compound & space group & case & functional & remark & result & measured \\
\hline
In2GaAlN4 & #111 & Pb_Ga defect, on 1 of 4 sublattice sites & optB86b-vdW & doubtful: it includes the strain energy of another functional's geometry & substitution energy E_sub 3.06 eV & - \\
W2IrRh & #139 & W_Rh^0 defect, 32-atom supercell & r2SCAN & - & average nearest-neighbor outward relaxation at the defect site 0.020 Å; largest displacement magnitude among host-lattice atoms 0.023 Å & - \\
SrHf3N4 & P63/mmc & P substituting for N (6-fold site), 1 in 24 & MACE-MPA-0 (machine-learned potential) & - & substitution energy E_sub 2.24 eV & - \\
Ru6RhAl7 & #123 & Ni_Ru defect (site 3 of 3), x_Ni = 8.33% & optPBE-vdW & - & D(E) averaged from about 0.4 eV below to about 0.4 eV above EF 0.636 states/eV per atom & - \\
TaRh2Zn & #139 & Pt_Rh defect, on 1 of 16 sublattice sites & BEEF-vdW & - & substitution energy E_sub -0.02 eV & - \\
GaAl3Sb2As2 & #38 & - & HSE06 & - & mass per unit volume 4.346 g/cm³; average nearest-neighbor distance 2.534 Å; unit-cell parameter a 4.189 Å; b-axis lattice constant 8.375 Å; lattice parameter c 11.85 Å; average distance between Sb and its 4 nearest neighbours 2.629 Å & - \\
Pd3NiGa4 & #146 & - & PBEsol & - & elastic stiffness c33 236.0 GPa; elastic stiffness c44 56.01 GPa; Poisson's ratio (Voigt–Reuss–Hill average) 0.335 & - \\
MgAg2SnSe4 & #121 & - & PBEsol & - & enthalpy of formation -0.44 eV atom⁻¹ & - \\
NaCdAs & Pnma & - & PBEsol & - & cell volume per atom 22.3 Å^3/atom & volume 22.71 Å³/atom (diffraction) \\
Mg2SiO4 & P-3m1 & Ni substituting for Mg (site 2 of 2), 1 in 12 & HSE06 & - & unit-cell parameter a 5.944 Å; lattice parameter c 4.777 Å; mean distance between the dopant and its 6 nearest neighbours 2.079 Å; relative change in mean atomic volume -0.167 % & - \\
W4Ge3Si5 & Amm2 & As substituting for Si (next to 3 Ge, 2 Si and 5 W), 1 in 15 & r2SCAN & - & D(E) averaged from about 0.4 eV below to about 0.4 eV above EF 0.156 states/eV per atom & - \\
W2Mo3AlN6 & P3m1 & neutral W-on-Al antisite, 48-atom cell, from the pure elements & MS-B86bl & doubtful: it includes the strain energy of another functional's geometry & E_form 2.82 eV & - \\
TiTa2Ge6 & - & (001)-oriented film, ~14 Å slab cut parallel to {0001} of the hexagonal parent structure, with Zr occupying the outermost Ta sites & PBEsol & - & WF 3.62 eV & - \\
BaMgZn2Al2 & P-3m1 & neutral Zn interstitial, 24-atom cell & HSE06 & - & D(E) averaged from about 0.4 eV below to about 0.4 eV above EF 0.386 states/eV per atom & - \\
ThPt4Ge12 & Im-3 & Zn substituting for Pt, 1 in 8 & HSE06 & - & D(E) averaged from about 0.4 eV below to about 0.4 eV above EF 0.320 states/eV per atom & - \\
La2CuSbS5 & #46 & Bi_Sb defect, on 1 of 4 sublattice sites & TM & doubtful: it includes the strain energy of another functional's geometry & substitution energy E_sub -0.02 eV & - \\
Fe2Co5Ni & I4/mmm & neutral Ni vacancy, 32-atom cell & PBEsol+DMFT & - & max. long-lived d moment (PM state) 2.221 Bohr magnetons; maximum short-time (τ = 0) d-shell moment 2.586 Bohr magnetons & - \\
(001) TaNiGe surface & #62 & 3.6 Å thin film & PBEsol & - & WF 4.18 eV & - \\
Sr2Mg4SnGe3 & #115 & V_Mg^0 defect (site 3 of 3), 30 atoms per supercell, pure elements as reference & PET-OMat-S (machine-learned potential) & - & E_form 0.51 eV & - \\
BiGaTeO6 & P312 & (11-20) surface, 5.2 Å film & HSE06 & - & E_surf 1.00 J m⁻² & - \\
TiO & P-62m & Cr substituting for Ti (3-fold site), 1 in 18 & r2SCAN & - & substitution energy E_sub 2.72 eV & - \\
Sr2ZrMnO6 & #225 & K_Sr defect, on 1 of 8 sublattice sites & r2SCAN-L & not the ground state; doubtful: the moment doesn't fit the electron count, so bands are partly filled on this k-mesh & net spin magnetic moment per cell 12.19 Bohr magnetons; maximum local spin moment 2.580 Bohr magnetons & - \\
NiAuAgIn2 & P3m1 & (11-20) surface, 4.4 Å film & HISS & - & WF 4.42 eV & - \\
Al2Ga6TeS5Se2 & #8 & - & r2SCAN+D3(BJ) & doubtful: it includes the strain energy of another functional's geometry & mixing enthalpy with respect to P3m1 AlGa3Te3Se and P3m1 AlGa3S3Se 16.48 meV per atom & - \\